Calculated properties

Calculations on a (100) slab of MnPt7Ge2 (No. 139) (slab thickness = 3.9 Å) with r2SCAN yield a spin polarisation near the Fermi level of -5.73 % and a largest spin moment on one atom of 4.303 μB.
Calculations on a V_{S}^{0} center (next to 2 Mo and 1 Ta) in ZrTa2MoS8 (No. 25) (calculated in a cell of 24 atoms) with r2SCAN+rVV10 yield a spin polarisation near the Fermi level of 9.56 % and a largest spin moment on one atom of 0.381 μB.
Calculations on a Pt_{Co} center in cubic Laves phase HfCo2 (substituted fraction x = 1/16) with r2SCAN (remark: doubtful: two programs disagree under PBEsol) yield a spin polarisation near the Fermi level of -29.75 %, a net spin moment of the cell of 15.87 μB and a largest spin moment on one atom of 1.366 μB.
With optB88-vdW, we obtain for pentavanadium octasulfide (No. 12) a spin polarisation near the Fermi level of 14.86 % and a largest spin moment on one atom of 1.790 μB. Experimentally, it has an ordered moment of 1.5 μB (for V, neutron diffraction).
Calculations on a Si_{Ga} center (site 1 of 2) in MnRu4FeGa2 (No. 123) (substituted fraction x = 1/8) with r2SCAN+rVV10 (remark: doubtful: the average over energy may be far from the value at the Fermi level itself, and can even change the other way) yield a spin polarisation near the Fermi level of 64.97 %.
With PBEsol, we obtain for a (110) slab of TiAg2Al (No. 123) (slab thickness = 6.3 Å) a spin polarisation near the Fermi level of 1.62 % and a largest spin moment on one atom of 0.499 μB.
With PBEsol, we obtain for an In_{Fe} center in elemental iron (No. 139) (substituted fraction x = 1/36) (remark: doubtful) a spin polarisation near the Fermi level of -1.14 %.
Calculations on a Sn_{Fe} center in FeIr3 (No. 221) (substituted fraction x = 1/8) with LDA yield a spin polarisation near the Fermi level of 6.56 %.